{"compound": "LiMgPtGe", "space_group": "F-43m", "method": "PBEsol", "shear modulus G [GPa]": 39, "Young's modulus [GPa]": 104}
{"compound": "CsNa2AsO4", "space_group": "P21/m", "method": "r²SCAN+rVV10", "volume [A^3/atom]": 16.7}
{"compound": "Zr2Co3Ge4", "space_group": "Cmce", "method": "r2SCAN", "formation energy [eV/atom]": -0.47}
{"compound": "alpha-Gd2Mo3O12", "method": "r2SCAN", "remark": "the magnetic order is undecided", "maximum on-site magnetic moment [μ_B]": 6.88, "μ_0M_s [T]": 0.70, "E(lowest non-FM order) − E(FM) [meV per magnetic atom]": 0.0}
{"compound": "ZnInAlTe4", "space_group": "I-4", "method": "r2SCAN", "formation energy [eV/atom]": -0.54}
{"compound": "MgHf2N3", "space_group": "Immm", "method": "r²SCAN, from the Fermi surface", "average plasma frequency [eV]": 5.33}
{"compound": "CaSc2O4", "space_group": "Pmmn", "method": "HSE06", "largest principal value of the lattice thermal conductivity tensor at 300 K (HSE06, phonon BTE) [W m⁻¹ K⁻¹]": 7.42}
{"compound": "ZnGeF6", "space_group": "R-3", "method": "HSE06", "calculated band gap Eg [eV]": 7.27}
{"compound": "CaCoGe2O6", "space_group": "C2/c", "method": "r²SCAN+U", "maximum on-site magnetic moment [μ_B]": 2.62, "μ_0M_s [T]": 0.00, "E(lowest non-FM order) − E(FM) [meV per magnetic atom]": -3, "observed": "ordered moment = 3.28 μB (for Co, 1.4 K, neutron powder diffraction)"}
{"compound": "Bi6MoO12(100)", "space_group": "P21", "method": "r2SCAN", "specific surface energy [J m-2]": 0.41}
{"compound": "Th2Cu2Sn", "space_group": "Cmmm", "method": "Ziman's formula (on r²SCAN's electron-phonon coupling, with PBEsol's spin-orbit correction)", "relative increase in electron-phonon resistivity with temperature at 300 K in r²SCAN (spin-orbit correction included, if any) [% per K]": 0.344}
{"compound": "B1 YC", "method": "r2SCAN", "shear modulus G [GPa]": 66.1, "Young's modulus [GPa]": 169}